Computed values

VTeCl₃OF₄ (space group Cm, No. 8) by hybrid DFT (HSE06) => calculated band gap 4.0 eV
tantalum oxynitride (TaON) (space group Pca2₁, No. 29) by hybrid DFT (HSE06) => calculated band gap 2.9 eV; vs expt.: TaON (P21/c): band gap 2.37 eV (powder, optical)
MgPdO₃ (space group R3c, No. 161) by r2SCAN+rVV10 => calculated band gap 1.0 eV
LiAgS (space group R-3m) by hybrid DFT (HSE06) => calculated band gap 1.9 eV
cobalt monosulfide (CoS) (space group P6₃mc, No. 186) by hybrid DFT (HSE06) => calculated band gap 2.5 eV
PtSn₂O₆ (space group P4₂/mnm, No. 136) by DD-r2SCANH with spin-orbit coupling => calculated band gap 3.5 eV
Ge₂B₂O₇ (space group C2/m, No. 12) by DFT (r2SCAN) => calculated band gap 3.4 eV
In2SiS (space group P3m1) by hybrid DFT (HSE06) => calculated band gap 0.0 eV
RbTlIn₂Se₄ (space group I422, No. 97) by hybrid DFT (HSE06) => calculated band gap 3.0 eV
Be₆GeO₈ (space group I-42m, No. 121) by hybrid DFT (HSE06) => calculated band gap 6.9 eV
NaCl-type mercuric selenide by r2SCAN+rVV10 => calculated band gap 0.0 eV; vs expt.: HgSe (F-43m): band gap 0.0 eV (zero-gap material)
Al₂WO₆ (space group P4₂/mnm, No. 136) by hybrid DFT (HSE06) => calculated band gap 3.1 eV
CuPt-ordered InGaSb₂ by HSEsol (remark: without spin-orbit coupling) => calculated band gap 0.2 eV; vs expt.: Ga0.5In0.5Sb (alloy, F-43m): band gap 0.34 eV
Ti₃SnO₇ (space group P2₁/m, No. 11) by r2SCANh => calculated band gap 2.4 eV
ScAl₃N₄ (space group Pmn2₁, No. 31) by an optimally tuned hybrid => calculated band gap 5.6 eV
SnGe₃O₈ (space group Immm, No. 71) by G0W0 with spin-orbit coupling => calculated band gap 3.9 eV
LiNbMoO6 (space group P-421m) by r2SCANh => calculated band gap 3.3 eV
K2GaAlSn4 (space group P21) by hybrid DFT (HSE06) => calculated band gap 0.9 eV
barium monofluorophosphate (BaPO₃F) (space group Pnma, No. 62) by DFT (r2SCAN) => calculated band gap 6.1 eV
Ba₂Te₇O₁₆ (space group C2, No. 5) by PBE0 => calculated band gap 4.7 eV
chalcopyrite MgGeSb₂ by DFT (r2SCAN) => calculated band gap 0.7 eV
LiHg₂InS₄ (space group I-42m, No. 121) by hybrid DFT (HSE06) => calculated band gap 1.8 eV
Fe2CoAs2P4 (space group P-1) by hybrid DFT (HSE06) => calculated band gap 1.4 eV
Mg₄MnTe₄S (space group I-4, No. 82) by r2SCAN+rVV10 => calculated band gap 2.6 eV
double perovskite Ba2YSbO6 (space group Fm-3m) by DD-r2SCANH with spin-orbit coupling => calculated band gap 7.0 eV
Rb₂TiAl₂P₄ (space group P4₂/mcm, No. 132) by r2SCAN+rVV10 => calculated band gap 1.0 eV
K₄CaI₆ (space group R-3c, No. 167) by r2SCAN+rVV10 => calculated band gap 4.4 eV
TiGeO4 (space group I-4) by hybrid DFT (HSE06) => calculated band gap 6.2 eV
Ca₂CuZn₂P₃ (space group P6₃/mmc, No. 194) by DFT (r2SCAN) => calculated band gap 0.5 eV
PbSn (space group Immm, No. 71) by r2SCAN+rVV10 => calculated band gap 0.0 eV
TmOsH₅ (space group Cmcm, No. 63) by GW (G₀W₀@r2SCAN) (remark: 4f levels left out) => calculated band gap 2.5 eV
LaTcO₅ (space group P4/nmm, No. 129) by DFT (r2SCAN) => calculated band gap 2.1 eV